First-principles data

ThB6 (thorium hexaboride) (space group Pm-3m, No. 221), no spin by DFT (PBE) → density 7.11 g cm⁻³, atomization energy per atom 6.74 eV per atom, D(E_F) 0.21 per eV per atom [experiment: ThB6 (cubic, Pm-3m): density 6.99 g/cm³, cohesive energy 6.26 eV per atom (atomization energy from thermochemical data at 298 K)]
LaRhIn (space group P-62m, No. 189) by r2SCAN meta-GGA → magnetization M 0.00 μ_B/atom
Na2MnCl6 (space group R-3, No. 148) by r2SCAN meta-GGA → formation energy from the elements -1.56 eV per atom
Nb2Mn3Ir5 (space group P4/m, No. 83) by DFT (PBE) → formation energy from the elements -0.40 eV per atom
CaFe2O4-type NaCr2O4 by r2SCAN+U → formation energy from the elements -2.22 eV per atom
cubic silicon diphosphide by r2SCAN meta-GGA → atomic volume 15.7 Å3/atom [experiment: volume 15.28 Å³/atom (diffraction)]
GdOBr (gadolinium oxybromide) (space group R-3m, No. 166) by r2SCAN+rVV10 → atomic volume 21.4 Å3/atom
BaCo3O4 (space group Pmm2, No. 25) by r2SCAN+U → density 6.36 g cm⁻³
K2FeF5 (space group P4/mmm, No. 123) by r2SCAN+U → formation energy from the elements -2.88 eV per atom
LiTiVO4 (space group P4_122, No. 91) by r2SCAN meta-GGA → magnetization M 0.00 μ_B/atom
Tl2AlF5 (space group P4/mmm, No. 123) by r2SCAN+rVV10 → magnetization M 0.00 μ_B/atom
Zr3TiAl2 (space group P-6m2, No. 187) by r2SCAN meta-GGA → formation energy from the elements -0.36 eV per atom
fluorite uranium dioxide by HSE06 hybrid DFT → maximum local moment m_max 1.71 Bohr magnetons, volume magnetization μ_0M 0.00 T, energy change from FM to the most stable non-FM ordering -9 meV per magnetic atom [experiment: ordered moment 1.78 μB (fluorite, single crystal, for U, 5 K, neutron diffraction)]
GdCo2B2C (space group I4/mmm, No. 139) by r2SCAN meta-GGA → atomic volume 10.8 Å3/atom
Cr2IrN (space group P-3m1, No. 164) by r2SCAN meta-GGA → magnetization M 0.00 μ_B/atom
KRhSnBr6 (space group R3, No. 146) by HSE06 hybrid DFT → computed smallest direct gap 2.65 eV
ErPdGa (space group Pnma, No. 62) by DFT (PBE) → formation energy from the elements -0.90 eV per atom
Mn2Sc2O7 (space group Fd-3m, No. 227) by r2SCAN+U → atomic volume 10.0 Å3/atom
IrSiSb (space group Pmn2_1, No. 31) by r2SCAN meta-GGA → density 10.22 g cm⁻³, energy relative to competing phases 189 meV atom⁻¹, atomization energy per atom 5.15 eV per atom, D(E_F) 0.14 per eV per atom
LaCr2B6 (space group Immm, No. 71) by DFT (PBE) → density 5.92 g cm⁻³, energy relative to competing phases 21 meV atom⁻¹, atomization energy per atom 6.08 eV per atom, D(E_F) 0.49 per eV per atom
ScFe2Co3 (space group P6/mmm) by DFT (PBE) → magnetization M 1.48 μ_B/atom
CsLi2AsS4 (space group I-42m), element: Li by r2SCAN+rVV10, harmonic → lowest Γ-point optical phonon frequency (r2SCAN, negative if imaginary) 48 cm-1, highest zone-centre mode frequency from r²SCAN, neglecting LO–TO splitting 408 cm-1, lowest wavenumber of the cell-doubling phonons calculated with r2SCAN (negative if imaginary) 25 cm-1, largest imaginary phonon frequency (r2SCAN, given as negative, 0 if none) 0 cm-1, highest phonon frequency calculated with r2SCAN 435 cm-1, average phonon frequency (r2SCAN) 203 cm-1
Ta3SBr7 (space group Cm, No. 8) by an optimally tuned hybrid (PBE-based, with a spin-orbit correction) → computed difference between the minimum direct gap and the fundamental gap with the optimally tuned hybrid functional 0.02 eV
K2AuCrF6 (space group I4/mmm) by r2SCAN with spin-orbit coupling in second variation → r2SCAN orbital moment on the atom with the largest magnetic moment -0.032 Bohr magnetons